According to DFT-LDA, alpha-stannous oxide has a DOS within ~0.4 eV of E_F of 0.034 states/eV per atom.
According to r2SCAN+D3(BJ), bcc metallic lithium has a volume per atom of 20.2 Å3/atom. When it is measured, the volume is 21.61 Å³/atom (293 K, diffraction).
According to HSE06@PBE, Sn₂HfS₅Se (Cm) has a calculated direct gap E_g,dir of 1.678 eV.
At the PBEsol+D3(BJ) level, HgCdTe₂ (P4̄m2) shows a volume per atom of 32.9 Å3/atom.
At the r2SCAN meta-GGA level, In₃Al₅P₄As₄ (P1) shows a mean Al–neighbor distance (4 nearest neighbors) of 2.430 Å.
According to DFT (PBE), HfTiV2O8 (Immm) has a highest spin magnetic moment among all atomic sites of 0.998 μ_B and an enthalpy of mixing ΔH_mix from the Cmmm end members TiVO₄ and HfVO₄ of 6.687 meV/atom.
According to PET-OMat-S (machine-learned potential), a (001)-oriented surface of Ta₂ZrC₃ (Immm) (9.6 Å thick layer) has a surface energy of 3.42 J/m^2.
According to DFT (PBEsol), a neutral S antisite on the In site (S_In) in shandite-type SnInCo₃S₂ (supercell size: 28 atoms) (remark: doubtful: the moment doesn't fit the electron count, so bands are partly filled on this k-mesh) has a calculated HOMO-LUMO gap of 0.000 eV.